DFT results

When MgNb₂O₆ in C2/m is calculated with HSE06 (remark: doubtful: the cells may differ in a second way, such as a distortion that only some of them made, so their differences needn't come from the stated change), the computed smallest valence-to-conduction band gap at the same k-point is 5.631 eV. In experiments on MgNb2O6 (Pbcn), the optical gap is 4.2 eV (single crystal, 15 K, optical absorption edge).